{"compound": "monoclinic SrN2H6Te", "space_group": "#15", "method": "r2SCAN meta-GGA", "clamped-ion permittivity ε∞ computed with the r2SCAN functional": 3.83}
{"compound": "cubic Mg2Ca", "space_group": "#227", "method": "r2SCAN, at 300 K with vibrations", "V(300 K) from r2SCAN with phonon contributions [A^3/atom]": 28.87, "lab value": "Mg2Ca (P63/mmc): volume = 28.74 Å³/atom (293 K, diffraction)"}
{"compound": "orthorhombic TiSc4O8", "space_group": "#38", "method": "r2SCAN meta-GGA", "clamped-ion permittivity ε∞ computed with the r2SCAN functional": 4.19}
{"compound": "orthorhombic Ir3Sc2Lu", "space_group": "#65", "system": "spin polarization neglected", "method": "r2SCAN meta-GGA", "ΔEf [eV/atom]": -1.1}